Simulation summary

[r2SCAN+D3(BJ)] S (C2/c), -0.75% equibiaxial strain in (100): calculated band gap = 2.25 eV; vs expt.: unstrained S (Fddd): band gap = 2.6 eV (300 K)
[DFT-PBEsol] TaFe2Al intermetallic (P4/mmm), lattice parameters set to VFe2Al values: calculated band gap = 0.00 eV
[DFT (LDA)] Al4 As4 Hg1 S1 (R3m), lattice parameters set to HgGa4As4S values: calculated band gap = 1.19 eV
[DFT-HSE06] CaCu2Te2 (P-3m1): calculated band gap = 1.93 eV
[DFT-r2SCAN] C14H10Br2 (P21/c): calculated band gap = 3.72 eV
[DFT-r2SCAN] S3 Te1 Zn4 (R3m): calculated band gap = 0.71 eV
[DFT-PBEsol] LaB4C4 (P-6m2), +1.2% biaxial strain in the (0001) plane: calculated band gap = 0.00 eV
[DFT-HSE06] RhGeS (P21/c): calculated band gap = 0.23 eV
[vdW-DF2] TiAl2 intermetallic (Cmmm), +2.25% equibiaxial strain in (100): calculated band gap = 0.00 eV
[DFT-PBEsol] Ni4Sn3Bi intermetallic (Cm): calculated band gap = 0.00 eV
[HISS] C10H6In2F4N4 (C2/m): calculated band gap = 4.96 eV
[DFT-HSE06] cobalt arsenide Co2As (I4/mmm): calculated band gap = 0.00 eV
[DFT-HSE06] TaHf7N4 (P3m1), -1.6% biaxial strain in the (0001) plane: calculated band gap = 0.00 eV
[HISS] BaSn5 intermetallic (P6/mmm): calculated band gap = 0.00 eV; vs expt.: band gap = 0 eV (a metal, no gap)
[mBJ] SbIn3S6 (P21/m): calculated band gap = 2.27 eV
[DSH+SOC] magnesium mercury zinc telluride MgHg2Zn3Te6 (Pmm2), under an applied pressure of 3 GPa: calculated band gap = 1.63 eV
[DFT-PBEsol] Fe7Ni3 intermetallic (C2/m), +1% axial strain in the [001] direction: calculated band gap = 0.00 eV
[HSE06+D3] C20H14S2 (P21/c), under an applied pressure of 1 GPa: calculated band gap = 1.69 eV
[HSEsol] BaPtAl2 intermetallic (Cmcm): calculated band gap = 0.00 eV
[DFT-HSE06] SrCaPt2Al6 intermetallic (Amm2): calculated band gap = 0.00 eV
[HSE06@PBE] mercury cadmium sulfide HgCdS2 (R3m), lattice parameters set to HgZnS2 values: calculated band gap = 1.31 eV
[PBEsol+DMFT] MgTi2O4 (Cmcm): calculated band gap = 0.00 eV
[DFT-r2SCAN] uranium cobalt germanide UCo6Ge6 (P6/mmm), +2.4% axial strain in the [11-20] direction: calculated band gap = 0.00 eV
[DFT-HSE06] PuRh2Si2 (I4/mmm), +3% biaxial strain in the (100) plane, other dimensions held (remark: not the ground state): calculated band gap = 0.00 eV